Q: What does LDA give for YHBrI (P63mc) (at a pressure of 1 GPa)?
A: The average volume per atom is 21.9 Å^3/atom.

Task: estimate the PBEsol result for Co2Ga3 (P-3m1).
Answer: average volume per atom 13.3 Å^3/atom

Task: estimate the SCAN result for PtZn2 (I4/mmm).
Answer: average volume per atom 14.0 Å^3/atom

Measurements on YLiO2 (P21/c) find a volume of 12.87 Å³/atom (diffraction).
Q: What does r2SCAN give for YLiO2 (P63/mmc)?
A: The average volume per atom is 15.0 Å^3/atom.

Q: What does PET-OMat-S (machine-learned potential) give for WZr4TiN6 (P4mm)?
A: The average volume per atom is 11.5 Å^3/atom.

Task: estimate the PBEsol result for CaY2Pt2Au (I4mm).
Answer: average volume per atom 21.3 Å^3/atom

Q: What does LDA give for Fe2CoPd3 (P2/m)?
A: The average volume per atom is 12.6 Å^3/atom.

Q: What does SevenNet-l3i5+D3(BJ) (machine-learned potential) give for Rb2CaZnF6 (Fm-3m)?
A: The average volume per atom is 16.0 Å^3/atom.

Q: What does HISS give for Ga5AlN4Sb2 (P3m1)?
A: The average volume per atom is 16.2 Å^3/atom.

Task: estimate the r2SCAN result for Sc2Ti2BiSb (I4mm).
Answer: average volume per atom 21.5 Å^3/atom

Task: estimate the PET-OMAD-S+D3(BJ) (machine-learned potential) result for BeZn3Te4 (P-43m).
Answer: average volume per atom 25.5 Å^3/atom

Task: estimate the HSE06 result for BaLaNO (R3m).
Answer: average volume per atom 19.8 Å^3/atom

Q: What does PBEsol give for Na2MgZnSTe2 (Cm)?
A: The average volume per atom is 26.5 Å^3/atom.

Q: What does HSE06 give for VCr7 (I4/mmm)?
A: The average volume per atom is 11.3 Å^3/atom.

Task: estimate the r2SCAN+D3(BJ) result for WZrMo2S8 (P-6m2).
Answer: average volume per atom 18.9 Å^3/atom

Q: What does rigid-ion Morse (force field) give for Zr2SiGeO8 (I-4m2) (biaxial ε_∥ = +1%, (110) plane)?
A: The average volume per atom is 11.5 Å^3/atom.

Task: estimate the r2SCAN+rVV10 result for Pb5Sn3 (R3m).
Answer: average volume per atom 38.8 Å^3/atom

As measured, V2B3 (Cmcm) has a volume of 8.41 Å³/atom (diffraction).
Q: What does r2SCAN+D3(BJ) give for V2B3 (Cmcm)?
A: The average volume per atom is 8.1 Å^3/atom.

Q: What does LDA give for Rb3VSe4 (I-43m)?
A: The average volume per atom is 31.6 Å^3/atom.

Task: estimate the PBEsol result for ScTiRuFe (F-43m).
Answer: average volume per atom 14.2 Å^3/atom

Task: estimate the r2SCAN-L result for LaCuAl6 (P4/mmm).
Answer: average volume per atom 19.0 Å^3/atom

Task: estimate the r2SCAN result for MgZrPtAg (F-43m).
Answer: average volume per atom 18.0 Å^3/atom

Q: What does PBEsol give for CuAl7 (Fmmm)?
A: The average volume per atom is 15.5 Å^3/atom.

Task: estimate the PBEsol result for Fe5Ge (C2/m).
Answer: average volume per atom 11.1 Å^3/atom